| compound | symmetry | case | functional | remark | magnetic moment [Bohr magnetons per atom] | experiment |
|---|---|---|---|---|---|---|
| HfTiFe2H2 | Amm2 | +1.6% biaxial strain in the (001) plane | PBEsol | doubtful | 0.06 | - |
| Ga$_{2}$InNi$_{6}$Mn$_{3}$ | P$\bar{3}$m1 | +1.2% (0001) biaxial strain | PBE | - | 1.03 | - |
| tetragonal perovskite monostrontium ruthenate | I4/mcm | - | PBE | - | 0.35 | SrRuO3 (orthorhombic distorted perovskite (GdFeO3 type), Pnma): saturation moment per atom 0.28 μB (high-field magnetization) |
| Fe2PtNi5 | P4/mmm | +0.5% uniaxial strain along [001] | PBEsol | - | 1.17 | - |
| VNbHf$_{2}$N$_{4}$ | C2/m | - | PBEsol | - | 0.05 | - |
| CrPtAs | P-62m | on the lattice of CrNiAs | LDA | - | 0.94 | - |
| MnCs$_{2}$Te$_{2}$ | Ibam | - | LDA | - | 1.00 | - |
| Pd$_{2}$Ni$_{2}$Co | R3m | with the lattice vectors of CoNi$_{2}$Cu$_{2}$ | vdW-DF | - | 0.69 | - |